We ran PBEsol on La₂NiSiO₆ (P4/mmm) (pressurized to 3 GPa) (remark: not the ground state) and found that its V/N is 11 Å³ per atom.

When Ge₃N₄ (I4̄3d) is calculated with PBE, the V/N is 12 Å³ per atom.

When YSc₂InN₄ (R3m) (ε_biax = -1.2% in the (0001) plane) is calculated with MACE-MPA-0+D3(BJ) (machine-learned potential), the V/N is 12 Å³ per atom.

We ran rev-vdW-DF2 on Ge3SiO8 (C2/m) (-1.6% uniaxial strain along [001]) and found that its V/N is 9 Å³ per atom.

We ran SevenNet-0 (machine-learned potential) on fluorite-type CoSi2 (Fm-3m) and found that its V/N is 13 Å³ per atom. In the lab, it shows a volume of 12.87 Å³/atom (diffraction).

When Ti₄PtNi₃Si₄ (Pm) (ε_biax = -2.4% in the (001) plane) is calculated with r2SCAN, the V/N is 13 Å³ per atom.

When ZnTe (F-43m) (+0.8% uniaxial strain along [001]) is calculated with PET-OMAD-S (machine-learned potential), the V/N is 28 Å³ per atom. In experiments on unstrained ZnTe (F-43m), the volume is 28.08 Å³/atom (diffraction).

When Co₃Pd₂Ni₂ (R3m) (ε_biax = +1.6% in the (0001) plane) is calculated with PET-OMat-S (machine-learned potential), the V/N is 13 Å³ per atom.

When Nd₂NiSn₃ (P6/mmm) is calculated with PBE, the V/N is 26 Å³ per atom.

We ran EAM (force field) on FeAg3 (Pm-3m) (remark: not the ground state) and found that its V/N is 16 Å³ per atom.

When ScN (P6₃/mmc) is calculated with SevenNet-l3i5 (machine-learned potential), the V/N is 14 Å³ per atom. When ScN (Fm-3m) is measured, the volume is 11.46 Å³/atom (diffraction).

When paraelectric LiTaO₃ (ε_biax = +1.5% in the (0001) plane) is calculated with PET-OMat-S+D3(BJ) (machine-learned potential), the V/N is 11 Å³ per atom. When unstrained LiTaO3 (R3c) is measured, the volume is 10.57 Å³/atom (293 K, diffraction).